| Crystal | Space group | System | expt. | Method | Remark | Mean atomic volume [Å³ per atom] |
|---|---|---|---|---|---|---|
| rhombohedral W4Cr | R-3m | - | - | PBE | - | 15 |
| orthorhombic Ba2SrZrTi2O9 | Cmmm | - | - | vdW-DF | - | 14 |
| rhombohedral Si5C4Ge | R3m | - | - | PET-OMAD-S (machine-learned potential) | - | 12 |
| YScGa2N4 | Cm | at 9 GPa | - | PBE | - | 11 |
| monoclinic W5Ge4Si6 | Cm | +1% biaxial strain in the (001) plane | - | PBEsol | - | 14 |
| rhombohedral YLuScAlO6 | R3 | - | - | r2SCAN | - | 12 |
| Fe2PtPd | Cmcm | - | - | PBE | - | 14 |
| gahnite (ZnAl2O4) | - | - | volume 9.44 Å³/atom (diffraction) | r2SCAN | - | 9 |
| trigonal HfMoN2 | P-3m1 | - | - | SevenNet-l3i5 (machine-learned potential) | - | 11 |
| cubic CuCd | Pm-3m | +1% biaxial strain in the (001) plane | - | optB88-vdW | - | 16 |
| Mo3WS8 | Imm2 | - | - | GFN1-xTB (tight binding) | doubtful: it relaxed to a cell whose proportions differ from the given one's by over 8% | 18 |
| orthorhombic BiNiO3 | - | +2% biaxial strain in the (001) plane | - | CHGNet 0.3.0 (machine-learned potential) | - | 12 |
| trigonal WSiC2 | P3m1 | - | - | SevenNet-l3i5 (machine-learned potential) | - | 11 |
| hexagonal Hf4AlN3 | P6_3/mmc | +0.5% biaxial strain in the (0001) plane | - | PBE | - | 14 |
| rhombohedral Ag2HfMoO6 | R-3 | - | - | PBEsol | - | 12 |
| rock salt NaF | Fm-3m | - | volume 12.49 Å³/atom (341 K, diffraction) | LDA | - | 12 |
| tetragonal SrSnTi2Se6 | P4/mmm | - | - | PBE | - | 25 |
| CdZn2S2Se | I-4m2 | +2% uniaxial strain along [100] | - | PBEsol | - | 22 |
| monoclinic Bi2Sb2SeTe5 | Cm | +4.5% uniaxial strain along [010] | - | PET-MAD-S 1.6+D3(BJ) (machine-learned potential) | - | 33 |
| cubic Sr2MgWO6 | Fm-3m | +3.6% biaxial strain in the (001) plane | - | AM05 | - | 13 |
| rhombohedral Hf2ZrTi2O10 | R3m | - | - | PBEsol | - | 10 |
| rhombohedral Sb2Te3 | R-3m | - | volume 31.24 Å³/atom (diffraction) | vdW-DF-cx | - | 33 |
| kesterite-type Cu2ZnSnSe4 | - | - | Cu2ZnSnSe4 (I-42m): volume 22.93 Å³/atom (diffraction) | MACE-MPA-0 (machine-learned potential) | - | 24 |
| Cd2SSe | R-3m | - | - | MACE-MPA-0 (machine-learned potential) | - | 22 |